Computed values

ZnNb4S8 (zinc niobium sulfide) in F-43m was studied in r2SCAN+rVV10, where its formation energy equals -1.22 eV/atom. intermetallic TiAl7 in P4/mmm was studied in DFT-r2SCAN, where its formation energy equals -0.17 eV/atom. Within DFT-r2SCAN, Zn2SiS2 in R3m is found to have a formation energy of -0.73 eV/atom. Within DFT-r2SCAN, K3PtIn in P-6m2 is found to have a formation energy of -0.23 eV/atom. Within DFT-r2SCAN, intermetallic MgRu2RhIr2 in P4mm is found to have a formation energy of -0.07 eV/atom. Within DFT-r2SCAN, intermetallic Pd5Al3 in Pbam is found to have a formation energy of -0.85 eV/atom. Pb2Te3 in C2/c was studied in r2SCAN+rVV10, where its formation energy equals -0.31 eV/atom. Cs3InBiAs (cesium indium bismuth arsenide) in Ima2 was studied in r2SCAN+rVV10, where its formation energy equals -0.57 eV/atom. Within DFT-r2SCAN, Rb3MgTiBr9 (rubidium magnesium titanium bromide) in P63 is found to have a formation energy of -1.75 eV/atom. CoRuN2 in I-42d was studied in DFT-r2SCAN, where its formation energy equals 0.12 eV/atom. Within DFT-r2SCAN, delta-niobium mononitride is found to have a formation energy of -1.11 eV/atom. In the lab, NbN (hexagonal) shows a formation enthalpy of -55.9 kcal/mol (298 K). Ge3Si3As in Pnma was studied in DFT-r2SCAN, where its formation energy equals 0.11 eV/atom. Within DFT-r2SCAN, SrHoNiH5 (strontium holmium nickel hydride) in Pbcm is found to have a formation energy of -0.59 eV/atom. Within DFT-r2SCAN, half-Heusler ThPtSn is found to have a formation energy of -1.18 eV/atom. SrAg2SiS4 in I-42m was studied in DFT-r2SCAN, where its formation energy equals -1.02 eV/atom. Ti3SnO7 in P21/m was studied in DFT-r2SCAN, where its formation energy equals -2.94 eV/atom. Within DFT-r2SCAN, Sc2WC3 in Immm is found to have a formation energy of -0.55 eV/atom. BaLa4O6 (barium lanthanum oxide) in C2/m was studied in DFT-r2SCAN, where its formation energy equals -3.27 eV/atom. InSbSe in Pm was studied in r2SCAN+rVV10, where its formation energy equals -0.41 eV/atom. Tb5BS4 in I4/m was studied in r2SCAN+rVV10, where its formation energy equals -2.03 eV/atom. W3Si4O8S6 in P-62m was studied in r2SCAN+rVV10, where its formation energy equals -2.10 eV/atom. scheelite-type PWO was studied in r2SCANh, where its formation energy equals -2.05 eV/atom. Experimentally, it has a formation enthalpy of -1121 kJ/mol (298 K, Kubaschewski's thermochemical tables). Within r2SCAN+D4, intermetallic WMo6 in R-3m is found to have a formation energy of 0.00 eV/atom. Mg2Ti5N7 (magnesium titanium nitride) in C2/m was studied in DFT-r2SCAN, where its formation energy equals -1.74 eV/atom. Within DFT-r2SCAN, Ni5SbAs in P4/mmm is found to have a formation energy of -0.17 eV/atom. Within DFT-r2SCAN, PbSc2Te3Se in Pnma is found to have a formation energy of -1.25 eV/atom. Within DFT (LDA), Y3GaC (yttrium gallium carbide) in Pm-3m is found to have a formation energy of -0.52 eV/atom. Within DFT-r2SCAN, Ba2ReH7 (barium rhenium hydride) in Fmm2 is found to have a formation energy of -0.51 eV/atom. Within DFT-r2SCAN, intermetallic ScRh2Al in Fm-3m is found to have a formation energy of -1.16 eV/atom. Sc6Sb2TeI6 in P-3m1 was studied in DFT-r2SCAN, where its formation energy equals -1.29 eV/atom. Within PBE0, Ca2Ti3O8 in R-3m is found to have a formation energy of -3.25 eV/atom. Within DFT-r2SCAN, Cu2BeSiS4 in I-4 is found to have a formation energy of -0.74 eV/atom.